Computed values

| crystal | space group | functional | volume [Å³/atom] | experimental value |
|---|---|---|---|---|
| ZrSeS | P3m1 | HSE06+D3 | 22.6 | - |
| RDP (RbH<sub>2</sub>PO<sub>4</sub>) | I-42d | r2SCAN | 13.0 | RbH2PO4 (Fdd2): volume 13.04 Å³/atom (diffraction) |
| NaVSi<sub>2</sub>O<sub>6</sub> pyroxene | - | LDA | 10.3 | volume 10.70 Å³/atom (diffraction) |
| wurtzite-stannite Cu<sub>2</sub>ZnSiS<sub>4</sub> | - | PBEsol | 17.5 | volume 18.26 Å³/atom (296 K, diffraction) |